Simulation summary

crystal	symmetry	system	observed	method	remark	result
In$_{6}$Al$_{2}$P$_{5}$Sb$_{3}$	#6	V$_\text{P}^{×}$ defect (site 4 of 5), supercell size: 32 atoms, reference: pure elements	-	AM05	doubtful: it includes the strain energy of another functional's geometry	formation energy E$_{f}$ 1.87 eV
SrAgBi	#216	(110) facet, 12.5-Å-thick slab	-	LDA	doubtful: the gap is so narrow that the bands may be crossed or inverted	theoretical smallest direct gap 0.098 eV
SrGa$_{2}$Si$_{2}$	#164	(11-20) facet, 4.2-Å-thick slab	-	LDA	-	electron affinity (EA) 3.43 eV
La$_{3}$Pt$_{3}$P$_{2}$	#63	(110) facet, 7.8-Å-thick slab	-	r2SCAN+SOC	-	electronic density of states near the Fermi level (within about 0.2 eV) 0.590 states/eV per atom
YGeS	#129	(101) facet, 17.2-Å-thick slab	-	r²SCAN	doubtful	electronic density of states near the Fermi level (within about 0.2 eV) 0.260 states/eV per atom
NbMo$_{2}$Pt$_{4}$Al$_{4}$	#8	V$_\text{Pt}^{×}$ defect (next to 2 Al, 2 Mo, 2 Nb and 6 Pt), 33-atom host supercell	-	vdW-DF3-opt1	doubtful: the average over energy may be far from the value at the Fermi level itself, and can even change the other way	electronic density of states near the Fermi level (within about 0.4 eV) 0.683 states/eV per atom
Hf2Pt3Pd3	P63/mmc	neutral Pt-on-Pd antisite, 32-atom cell	-	mBEEF	-	electronic density of states near the Fermi level (within about 0.4 eV) 0.183 states/eV per atom
Y$_{2}$In$_{3}$Al$_{3}$N$_{8}$	#81	V$_\text{Y}^{×}$ defect (site 2 of 2), 32-atom host supercell	-	LDA	-	net spin magnetic moment per cell 3 μB; largest atomic spin magnetic moment 0.647 μB
CoGa$_{2}$	#70	(010) facet, 4.3-Å-thick slab	-	PBEsol	-	workfunction 4.56 eV
SrPtZn	#187	Ni$_\text{Zn}$ defect, substitution level 1/8	-	GAM	-	electronic density of states near the Fermi level (within about 0.4 eV) 0.491 states/eV per atom
VW$_{3}$CN$_{3}$	#156	N$_\text{i}^{×}$ defect, 32-atom host supercell	-	LDA	-	electronic density of states near the Fermi level (within about 0.4 eV) 0.336 states/eV per atom
Rb$_{2}$PdAgF$_{6}$	#139	Ba$_\text{Rb}$ defect, substitution level 1/6	-	HSE06	doubtful: a missing or small moment may come from starting with too little spin, or none	substitutional energy -3.57 eV
elpasolite Rb$_{2}$NaCrF$_{6}$	-	-	-	PBEsol+DMFT	-	largest long-lived d-shell local moment in the paramagnetic state 2.930 μB; largest equal-time local magnetic moment of any d shell 3.013 μB
Fe6BGe2	P-62m	neutral Fe vacancy (13-fold site), 27-atom cell, from the pure elements	-	PBEsol	-	formation energy E$_{f}$ 0.95 eV
Y$_{2}$Pt$_{2}$Bi	#127	V$_\text{Y}^{×}$ defect, supercell size: 30 atoms, reference: pure elements	-	HSE06	doubtful: it includes the strain energy of another functional's geometry	formation energy E$_{f}$ 4.21 eV
MoO$_{2}$	#225	-	MoO2 (P21/c): volume 10.96 Å³/atom (diffraction)	PBEsol	-	volume 9.8 A^3/atom